Calculations on neutral $\mathrm{v_{Hf}}$ in Hf$_{2}$Sn (space group Pnma, no. 62) with r²SCAN yield a change in total cell magnetization due to one vacancy of 0.00 Bohr magnetons.
With r2SCAN+rVV10, we obtain for NaTaTe2 (space group P63/mmc) a shear modulus μ of 35 GPa and a Young's modulus of 85 GPa.
Calculations on Ca$_{2}$CuO$_{2}$Br$_{2}$ (space group P4/mnc, no. 128) with r2SCAN+U+rVV10 yield a formation energy per atom of -2.2 eV/atom.
With r²SCAN, we obtain for Si3C3H4 (space group C2221) a mean atomic volume of 10 Å³/atom.
With r2SCAN+rVV10, we obtain for Ga$_{4}$As$_{2}$S$_{3}$ (space group Cmc2$_{1}$, no. 36) a formation energy per atom of -0.6 eV/atom.
With rev-vdW-DF2, we obtain for epsilon-InSe (space group P-6m2) a formation energy per atom of -0.5 eV/atom. Measurements on InSe (R3m) find a formation enthalpy of -118 kJ/mol (at 298 K).
Calculations on the (100) surface of MgZnInIrTeO8 (space group P21) (slab: large) with the study of adsorption in HSE06 (starting from r2SCAN's structures) yield an E$_{ads}$ of OH (HSE06) of 1.30 eV.
With r2SCAN+U, we obtain for Li$_{9}$Mo$_{13}$O$_{24}$ (space group C2/m, no. 12) a bulk modulus of 100 GPa.
With r²SCAN, we obtain for Li$_{4}$Ca$_{3}$Si$_{2}$N$_{6}$ (space group C2/m, no. 12) a net magnetization of 0.0 μ_B/atom.
With r²SCAN, we obtain for ordered Cs$_{0.875}$Li$_{0.125}$Ge (space group Pa$\bar{3}$, no. 205) a net magnetization of 0.0 μ_B/atom.
With r²SCAN, we obtain for Ir$_{2}$TiAl (space group P4/mmm, no. 123) a bulk modulus of 248 GPa.
With HSE, we obtain for Tl$_{2}$SrTe$_{2}$ (space group R$\bar{3}$m, no. 166) a calculated lowest direct bandgap of 1.90 eV and a calculated band-gap energy (incl. SOC) of 1.29 eV.
Calculations on Ca$_{21}$HgSn$_{6}$Te$_{28}$ (space group R$\bar{3}$, no. 148) with r²SCAN yield a mean atomic volume of 33 Å³/atom.
With r²SCAN, we obtain for the (10$\bar{1}$0) face of NaSr$_{5}$Mn$_{6}$O$_{18}$ (space group P6$_{3}$, no. 173) an ionization potential of 5.6 eV.
With HSE, we obtain for Li$_{5}$NbO$_{5}$ (space group C2/m, no. 12) a calculated E$_{gap}$ of 4.6 eV.
With r2SCAN+U, we obtain for MgMnMo$_{2}$O$_{8}$ (space group C2/m, no. 12) a net magnetization of 0.0 μ_B/atom.
With r²SCAN, we obtain for the (110) face of CoGaGe (space group Pnma, no. 62) (spin-restricted) (remark: perhaps lowered by a distortion) an E$_{surf}$ of 1.0 J/m2.
With r²SCAN, we obtain for CsPt$_{2}$Sn (space group Pmmn, no. 59) a mean atomic volume of 30 Å³/atom.
Calculations on the (001) face of ZrVGe (space group I4/mmm, no. 139) with r²SCAN yield an E$_{vac}$ − E$_{F}$ of 3.0 eV.
With r²SCAN, we obtain for BaB4N5H (space group Pnma) a net magnetization of 0.0 μ_B/atom.
With r2SCAN+rVV10, we obtain for CF2 (space group Pnma) a calculated E$_{gap}$ of 5.5 eV.
With r²SCAN, we obtain for Ta$_{2}$VN$_{5}$ (space group Cmcm, no. 63) a ρ$_{calc}$ of 8.22 g/cm3, a decomposition energy (negative if stable) of 171 meV/atom and a cohesion energy of 6.58 eV/atom.
With r²SCAN, we obtain for the (321) surface of θ-CuAl2 (space group I4/mcm) an E$_{surf}$ of 1.3 J/m2.
With r²SCAN, we obtain for the (100) face of Ir$_{3}$O$_{6}$(O$_{2}$) (space group P2$_{1}$/c, no. 14) (remark: on (100), next to O) a r2SCAN energy of H$_{2}$O fragments coadsorbed on neighboring sites of -0.81 eV.